Calculations on CoCu₅NiRu₃ (P4mm) (at 8 GPa) with r2SCAN (remark: doubtful) yield a volume of 11.8 A^3/atom.

Calculations on GeHf₂Si₂W (Cmmm) with PBEsol (remark: doubtful: it relaxed to a cell whose proportions differ from the given one's by over 8%) yield a volume of 16.3 A^3/atom.

With LDA+SOC, we obtain for H₆PdRb₂ (Fm3̄m) ((001) plane strained biaxially by +1%) a volume of 15.9 A^3/atom.

With MS2, we obtain for Cd₆S₂SeTe₃ (Cm) ((001) plane strained biaxially by +1%) a volume of 30.4 A^3/atom.

Calculations on InPd₂Sr (P6₃/mmc) with r2SCAN yield a volume of 23.9 A^3/atom.

Calculations on NbPt₆W (P4/mmm) with r2SCAN yield a volume of 15.5 A^3/atom.

Calculations on ordered Pb₂Bi₂Se₂.₅Te₂.₅ (Pm) ((001) plane strained biaxially by +0.8%) with GFN1-xTB (tight binding) yield a volume of 28.2 A^3/atom.

With rev-vdW-DF2, we obtain for HfPtSe₈Zr₂ (P2/m) a volume of 23.8 A^3/atom.

Calculations on Sc2Ti2O7 (Fd-3m) with PBEsol yield a volume of 10.6 A^3/atom.

With Stillinger-Weber (force field), we obtain for ordered Cd₀.₂₅Hg₀.₂₅Zn₀.₅Te (Pm) ((001) plane strained biaxially by +1.2%) a volume of 31.4 A^3/atom.

Calculations on Co₂Fe₄Ni₃Pt (Amm2) with PET-OMat-S (machine-learned potential) yield a volume of 11.7 A^3/atom.

Calculations on PbS₃Sn₂ (P3̄m1) (uniaxial strain ε = -1.5% along [11̄00]) with r2SCAN yield a volume of 25.1 A^3/atom.

With PET-MAD-S 1.6 (machine-learned potential), we obtain for Mo₃Nb₅ (P4/mmm) a volume of 17.3 A^3/atom.

Calculations on ordered Hg₀.₅Cd₀.₅S₀.₇₅Te₀.₂₅ (Cm) with PBEsol yield a volume of 27.3 A^3/atom.

Calculations on AlAuCu₂ (F4̄3m) with r2SCAN yield a volume of 13.7 A^3/atom.

With rVV10, we obtain for C₄HN₅ (P2₁/c) a volume of 12.2 A^3/atom. Experiment gives it a volume of 12.52 Å³/atom (110 K, diffraction).